## Sc4AsTe3 (space group Cmmm)
the bands' velocities (r2SCAN, with PBEsol's spin-orbit correction) results
plasma frequency (r2SCAN, with any SOC correction): 2.94 eV

## lead hafnium sulfide Pb3Hf2S7 (space group #36)
DD-RSH-CAM with spin-orbit coupling results
calculated excess of the smallest direct bandgap over the fundamental bandgap at the DD-RSH-CAM level: 0.09 eV

## paraelectric lithium metatantalate, (01-18) facet
r²SCAN results
surface energy per unit area: 1.2 J/m^2

## sodium beryllium phosphide NaBeP (space group #194), (0001) facet
r2SCAN+rVV10 results
remark: may be polar
surface energy per unit area: 1.3 J/m^2

## KSnS2Cl (space group #62)
r²SCAN results
volume: 25 Å3/atom

## bismuth nickel oxide BiNiO4 (space group #109), temperature: 300
HSE results
remark: without scattering by spins, k-mesh untested
lattice thermal conductivity along the most conductive direction at 300 K from the Boltzmann transport equation with HSE06: 15.88 W/m-K
orientation-averaged phonon thermal conductivity at 300 K excluding phonon-isotope scattering (BTE with the HSE06 hybrid functional): 10.12 W/m-K
κ_lat (a axis, 300 K, HSE06 BTE): 7.16 W/m-K
lattice contribution to the thermal conductivity along b at 300 K (Boltzmann transport, HSE06 hybrid functional): 7.16 W/m-K
c-axis κl at T = 300 K obtained by solving the BTE at the HSE06 level: 15.88 W/m-K

## LiCa2Ga2N2F (space group #139)
r²SCAN results
mass density: 3.86 g cm⁻³
energy relative to competing phases: 114 meV per atom
E_coh: 4.07 eV atom⁻¹
electronic DOS g(EF): 0.11 per eV per atom

## barium indium oxide Ba4InO (space group #63)
optB86b-vdW results
remark: the magnetic order is undecided
largest site-resolved magnetic moment: 0.05 μB
volume magnetization μ0M: 0.06 T
magnitude of the spin polarisation P at the Fermi energy: 37 %

## C20H56Br (space group #6), wavelength: 633, thickness: 10
r²SCAN results
a* (CIE 1976 L*a*b*): 2
colour coordinate b*: 50
C* value in CIELAB colour space: 50
flat-surface solar absorptance: 75 %
T_vis (daylight, 10 nm thick film): 99 %
bandwidth of hyperbolic dispersion: 2.00 eV

## Ac2BiO2 (space group Cmce), (310) surface
r²SCAN results
surface energy per unit area: 0.8 J/m^2

## Mn-Co-Zn compound MnCoZn2 (space group #71)
r²SCAN results
modulus of elasticity in shear: 59 GPa
Young's modulus of elasticity: 152 GPa

## palladium sulfide Pd3S (space group #63)
linear response in r2SCAN results
electron-phonon coupling constant: 0.20

## rhenium manganese copper silicide ReMn2CuSi5 (space group #44)
Meep, on r2SCAN with the gap of HSE06 results
extinction ratio of the wire grid at 365 nm: 32.7 dB
transmittance of the wire-grid polariser at a wavelength of 365 nm: 54 %

## barium niobium vanadium oxide BaNb3VO6 (space group #47)
r²SCAN results
total magnetic moment per atom: 0.0 μ_B/atom

## RaTiO3 (space group P4mm)
r²SCAN results
ΔHf: -3.3 eV atom⁻¹

## NdOF (space group F-43m)
r2SCAN+rVV10 results
volume: 15 Å3/atom
measured: NdOF (R-3m): volume = 14.74 Å³/atom (diffraction)

## CaIn2O4 (space group Fd-3m)
r2SCANh, of the electrons alone, at long wavelengths results
birefringence: 0.000
real part of the refractive index: 1.882

## lanthanum palladium gold oxide LaPdAuO4 (space group #15)
r²SCAN results
total magnetic moment per atom: 0.0 μ_B/atom

## silver(I) nitrate (space group #161)
r2SCAN+rVV10 results
volume: 12 Å3/atom
measured: AgNO3 (Pbca): volume = 12.97 Å³/atom (diffraction)

## B6As (space group R-3m)
Meep, on r2SCAN+rVV10 with the gap of HSE06 results
flat-lens zone efficiency at λ = 633 nm: 74 %

## magnesium beryllium sulfide MgBeS2 (space group #122)
r²SCAN results
high-frequency dielectric constant ε∞ (r2SCAN): 4.36

## ruthenium silicide RuSi2 (space group #123)
r²SCAN results
calculated band-gap energy: 0.0 eV

## Cu2ZnTiTe4 (space group P31)
HSE results
calculated direct gap Eg^dir: 2.05 eV

## LuCuZnAs2 (space group P3m1)
r²SCAN results
calculated band-gap energy: 0.3 eV

## ordered CaZr0.25Ti0.75SiO5 (space group #2), (1 1 0) facet
r²SCAN results
valence band maximum below the vacuum level: 6.7 eV

## lithium tin telluride Li2Sn2Te3 (space group #166), (0001) facet
r2SCAN+rVV10 results
surface energy per unit area: 0.3 J/m^2

## tungsten sulfide selenide (space group #164), temperature: 300, mass of: S, mass: 79.0
Boltzmann equation in r2SCAN+rVV10, with S's mass set to 79 results
relative coherence contribution to the lattice thermal conductivity at 300 K (BTE, r2SCAN, one element's mass changed): 0.00 %
relative weight of four-phonon processes in the scattering of heat-conducting phonons at 300 K after changing the mass of one atomic species (r2SCAN Boltzmann transport): 2.0 %
Λ50 at 300 K (phonon BTE, r2SCAN, mass of one element changed): 133.2 nm
lattice thermal conductivity along the a axis at 300 K from the Boltzmann transport equation in r2SCAN with the atomic mass of one element changed: 60.86 W/m-K
κL along b at 300 K (r2SCAN, phonon BTE, modified mass for one element): 60.86 W/m-K
κL along c at 300 K (r2SCAN BTE, mass of one atomic species changed): 1.45 W/m-K

## TaV3O6 (space group R3)
r2SCAN+U+rVV10 results
mass density: 6.65 g cm⁻³
energy relative to competing phases: -16 meV per atom

## Bi5Ir2O12 (space group C2/m)
r²SCAN results
mass density: 9.79 g cm⁻³
energy relative to competing phases: 47 meV per atom
E_coh: 4.27 eV atom⁻¹
electronic DOS g(EF): 0.24 per eV per atom

## aluminium telluride (space group #36), gap: HSE06, wavelength: 589, thickness: 500
r2SCAN with independent particles and HSE06's gap, where absorption reaches 1 per μm results
remark: 1.42 eV above the gap
threshold energy hν for an absorption coefficient of 1 per micron: 2.13 eV

## scandium osmium boride Sc2OsB2 (space group #65)
r²SCAN results
modulus of elasticity in shear: 119 GPa
Young's modulus of elasticity: 294 GPa

## NaAl(CN2)2 (space group #62)
r2SCAN+rVV10 results
modulus of elasticity in shear: 22 GPa
Young's modulus of elasticity: 57 GPa